Compound & Space group & System & Theory & Remark & Result & experiment \\
\hline
orthorhombic SrCrO$_{4}$ & Pnma, orthorhombic & - & r2SCAN & - & median optical transition energy 6.130 eV & - \\
TiC & P63/mmc & at 8 GPa & r2SCAN & - & calculated E$_{g}$ 0.0 eV & - \\
tetragonal ZnHfN$_{2}$ & I4$_{1}$/amd, tetragonal & - & r2SCAN & - & harmonic mean of the directional hole effective masses 0.572 mₑ; median optical transition energy 5.826 eV & - \\
orthorhombic PuIn$_{2}$ & Cmmm, orthorhombic & - & PBEsol & not the ground state & calculated density 11.07 g/cc; average nearest-neighbor distance 3.008 Å; lattice parameter along the a axis 5.076 Å; length of lattice vector b 8.831 Å; unit cell dimension c 3.171 Å; average of the 11 shortest interatomic distances from the In site 3.198 Å & - \\
triclinic C$_{14}$H$_{10}$Br$_{4}$FeS$_{9}$ & P$\bar{1}$, triclinic & under 4 GPa & BEEF-vdW & doubtful: the cell isn't fully relaxed & largest atomic spin magnetic moment 3.630 μ_B & - \\
TiPtRu2Si4 & Pm & - & r2SCAN & - & density of electronic states g(E) within roughly 0.2 eV on either side of the Fermi level 0.202 states/eV per atom & - \\
Fe3PtNi4 & Pmmm & -1% uniaxial strain along [100] & PBEsol & - & net spin moment 1.4 μB per atom & - \\
tetragonal C$_{4}$H$_{12}$Cl$_{2}$CoN$_{20}$ & P4nc, tetragonal & under 16 GPa & r²SCAN+rVV10 & - & mean atomic volume 8 Å³ per atom & C4H12Cl2CoN20 (P4nc) at ambient pressure: volume = 10.23 Å³/atom (153 K, diffraction) \\